Computed values

Q: What does HSEsol give for orthorhombic Cr4Ni in Fmmm?
A: The volume is 10.7 Å³ per atom.

Task: estimate the HSE result for hexagonal magnesium boron nitride (-0.8% isotropic strain within the (10-10) plane).
Answer: volume 12.3 Å³ per atom
When unstrained Mg3BN3 (P63/mmc) is measured, the volume is 12.46 Å³/atom (diffraction).